Computed values

Formula & Space group & Case & Method & Mean atomic volume [Å³ per atom] & experiment \\
\hline
SiO$_2$ (silica) & C2/c, No. 15 & - & PBE & 14.4 & volume 17.22 Å³/atom (diffraction) \\
PbC$_2$O$_4$ (lead oxalate) & P$\bar{1}$, No. 2 & -0.5% (001) biaxial strain & rev-vdW-DF2 & 13.1 & - \\